Ti4AuC2As in P-6m2, +3% uniaxial strain along [11-20] by PET-OMat-S (machine-learned potential) → volume 13.9 Å3/atom
monoclinic NaGaCl3Br in Cm, monoclinic, Cm configuration, 44% heteroatomic pairs by r2SCAN → theoretical bandgap 4.58 eV
monoclinic CaCoF5 in C2/m, monoclinic, ε_biax = -3% in the (001) plane by PBEsol → largest single-site spin moment (m_max) 3.027 μB, energy difference ΔE with respect to the unstrained lattice 21.54 meV/atom, mean in-plane normal stress in the tension-positive convention -7.872 GPa
rhombohedral Zr2Ta3Cr in R-3m, rhombohedral, +2.4% [1-100] uniaxial strain by WC → D(E) averaged from about 0.2 eV below to about 0.2 eV above EF 1.492 states/eV per atom
monoclinic C6H2I4 in P21/c, monoclinic by MS-B86bl (remark: doubtful) → hole eff. mass (directional harmonic avg.) 1.425 m_e
TaW2AlC2 in P63/mmc by PET-OMat-S (machine-learned potential) → compression modulus 230 GPa
Ga6TeSe2S3 in P3m1, +1.5% uniaxial strain along [1-100] by PET-OMat-S+D3(BJ) (machine-learned potential) → energy difference ΔE with respect to the unstrained lattice 1.366 meV/atom, σ_uniaxial (tensile > 0) 1.219 GPa
monoclinic Co2Al3Ni3 in Pm, monoclinic by r2SCAN → ⟨d⟩ from the Al site to its 12 NNs 2.578 angstrom
α-UH2O4, ε_biax = +1% in the (100) plane by PBEsol → theoretical bandgap 1.83 eV
alpha-cristobalite SiO2 in P41212, tetragonal by HSE06@PBE → theoretical min. direct gap 7.530 eV [observed: SiO2 (P42/mnm): optical gap 8.75 eV (single crystal, 290 K, optical absorption threshold)]
monoclinic MnFe6 in C2/m, monoclinic, +3% [010] uniaxial strain by PBEsol (remark: not the ground state; doubtful) → net spin moment 0.64 μB/atom
V4MnRu in P4/mmm by r2SCAN → D(E) averaged from about 0.2 eV below to about 0.2 eV above EF 0.571 states/eV per atom
hexagonal VInO3 in P63/mmc, hexagonal by PBEsol → reflectance R at λ = 589 nm 16.41 %, refractive index n (λ = 589 nm) 2.354, imaginary refractive index (589 nm) 0.118, refractive index n (λ = 193 nm) 1.820, imaginary refractive index (193 nm) 1.270
orthorhombic Hf4V2Ge5 in Ibam, orthorhombic by PET-OMat-S (machine-learned potential) → VRH shear modulus G 91.52 GPa, Young's modulus (Voigt–Reuss–Hill average) 225.2 GPa, Poisson's ratio νH in the Hill approximation 0.230, polycrystalline longitudinal elastic wave velocity vl 5.000 km s⁻¹, transverse sound velocity vt of the polycrystalline aggregate 2.961 km s⁻¹, Debye temperature (elastic) 379.4 K
orthorhombic ordered MgSe0.5S0.5 in Pmc21, orthorhombic by PBEsol → 50th-percentile optical transition energy 6.305 eV
BiInO3 in Pna21 by HSE06 → energy at which optical absorption first reaches 10 per micrometre 4.330 eV, reflectance R at λ = 589 nm 15.76 %, refractive index n (λ = 589 nm) 2.317, imaginary refractive index (589 nm) 0.000, refractive index n (λ = 193 nm) 2.251, imaginary refractive index (193 nm) 1.486